formula  space group  theory  remark  result  expt.
CrOCl  Pmmn, orthorhombic  r2SCAN+U  the magnetic order is undecided  largest atomic moment 2.47 μB; magnetisation 0.70 T; lead of parallel spins over the best other order 0.0 meV per magnetic atom  -
LiMnVO4  Cmcm, orthorhombic  r²SCAN  -  calculated band gap 1.8 eV  -
K2NaAlAs2  Ibam, orthorhombic  GGA-PBE  -  formation energy -0.6 eV/atom  -
Au(AsF6)F2  P-1, triclinic  r2SCAN+D4  -  density 5.02 g/cm³; energy above competing phases 14 meV/atom  -
NaLiO  P4/nmm, tetragonal  r²SCAN  -  magnetic moment 0.0 μB/atom  -
SrF2  P4/nmm  r²SCAN  -  shear modulus 29 GPa; Young's modulus 76 GPa  SrF2 (Fm-3m): shear modulus 34.6 GPa (300 K, Hill average of single-crystal elastic constants), Young's modulus 88 GPa (298 K)
trigonal Se  P3121  GGA-PBE  -  volume 30 Å³/atom  volume 27.26 Å³/atom (diffraction)
MnFeGe3  P3m1, trigonal  GGA-PBE  -  volume 15 Å³/atom  -